DFT results

Calculations on C2 Hf1 Si1 in P6_3mc with DFT-PBEsol yield a me* of 0.48 m_e.
Calculations on C1 Ge1 Si1 Sn1 in P3m1 (+2.4% (0001) biaxial strain, out-of-plane dimension fixed) with PET-MAD-S 1.6 (machine-learned potential) yield an E_strained − E_unstrained of 14.93 meV/atom and a ⟨σ∥⟩ (tension positive) of 5.123 GPa.
Calculations on In3 Na5 O4 in P2 with DFT-r2SCAN yield a ρ_calc of 3.898 g/cm3, a mean nearest-neighbour distance of 2.124 Å, a lattice parameter a of 4.221 Å, a unit cell dimension b of 7.999 Å, a unit cell dimension c of 6.608 Å and a ∠(a, c) of the conventional cell of 92.08 °.
With LDA (VWN), we obtain for Cu6 In1 Sn1 in P4/mmm (lattice parameters set to Ag6InSn values) a theoretical E_gap of 0.00 eV.
Calculations on Mo2RuCo in P4/mmm with DFT-r2SCAN yield a softest optical mode frequency at q = 0 (negative if unstable) of 140.1 cm^-1.
Calculations on rock-salt NaBr (under uniaxial strain of +1% in the [001] direction) with GW (G₀W₀@PBE) yield a theoretical smallest direct gap of 6.403 eV. In experiments on unstrained NaBr (NaCl structure, Fm-3m), the band gap is 7.5 eV.
With DFT-HSE06, we obtain for Ba1 I1 O2 P1 in Cmcm a theoretical E_gap of 2.95 eV.
Calculations on PbCdSSe in P3m1 with DFT (LDA) yield a me* of 0.36 m_e.
Calculations on Bi1 Hf1 K1 O6 Sr1 in F-43m ((111) plane strained biaxially by +0.75%) with PET-OMat-S+D3(BJ) (machine-learned potential) yield a volume per atom of 14.5 Å³/atom.
Calculations on NaH in Fm-3m (+1.2% uniaxial strain along [001]) with DFT-PBEsol yield a softest optical mode frequency at q = 0 (negative if unstable) of 486.9 cm^-1, a mean electronic dielectric constant ε∞ of 3.244, a static refractive index n(0) averaged over directions of 1.801 and a birefringence n∥ − n⊥ relative to the optic axis of 0.008. In experiments on unstrained NaH (B1, Fm-3m), the refractive index is 1.47 (at 589 nm).
With DFT (LDA), we obtain for Re1 Se4 V1 in P-6m2 (lattice parameters set to MoReSe4 values) a net spin moment of 0.00 μB/atom.
Calculations on SrSc2HfO6 in Imm2 (at 16 GPa) with DFT-PBEsol yield a directional harmonic mean hole mass ⟨1/mh*⟩⁻¹ of 1.088 m_e.
With SevenNet-0+D3(BJ) (machine-learned potential), we obtain for Hf2 S6 Zr1 in R-3 ((0001) plane strained biaxially by -1%) a softest optical mode frequency at q = 0 (negative if unstable) of 61.76 cm^-1.
With DFT-PBEsol, we obtain for Cd1 S1 Se1 Zn1 in P3m1 a theoretical E_gap of 0.75 eV. Experiment gives Cd0.5Zn0.5S0.5Se0.5 (wurtzite, P63mc) a band gap of 2.45 eV (film, 300 K, optical transmission).
With DFT-PBEsol, we obtain for a 2D sheet of Sb2 Se1 Te2 (remark: doubtful) an electron affinity χ of 4.66 eV.
Calculations on α-WSi2 with PET-OMAD-S (machine-learned potential) yield an energy per atom referenced to the P6222 structure of -58.06 meV/atom.